First-principles data

Within GFN1-xTB (tight binding), Ga4P3Sb (No. 160) (remark: without LO-TO splitting) is found to have an ω_max(Γ) of 338 1/cm.
Within GGA-PBE, Al2GaInSc8N12 (No. 2) (under biaxial strain of -4.5% in the (001) plane) (remark: without LO-TO splitting) is found to have an ω_max(Γ) of 747 1/cm.
TiSiC2 (R3m) (+1% biaxial strain in the (0001) plane) was studied in r²SCAN (remark: without LO-TO splitting), where its ω_max(Γ) equals 761 1/cm.
Within GGA-PBE, NbZrN2 (No. 187) (under biaxial strain of -1.5% in the (0001) plane) (remark: without LO-TO splitting) is found to have an ω_max(Γ) of 638 1/cm.
Within GGA-PBE, Li6O2ClBr (No. 123) (+1.2% axial strain in the [001] direction) (remark: without LO-TO splitting) is found to have an ω_max(Γ) of 540 1/cm.
Within GGA-PBEsol, B2NSb (No. 156) (remark: without LO-TO splitting) is found to have an ω_max(Γ) of 946 1/cm.
Within GGA-PBEsol, AlOsBa2O6 (No. 225) (remark: not the ground state; without LO-TO splitting) is found to have an ω_max(Γ) of 756 1/cm.
Experiment gives NbS2 (3-layer polytype, R3m) at ambient pressure a highest zone-centre phonon of 450 cm⁻¹ (Raman spectroscopy). 2H-niobium(IV) sulfide (at p = 2 GPa) was studied in PBE+D3(BJ) (remark: without LO-TO splitting), where its ω_max(Γ) equals 407 1/cm.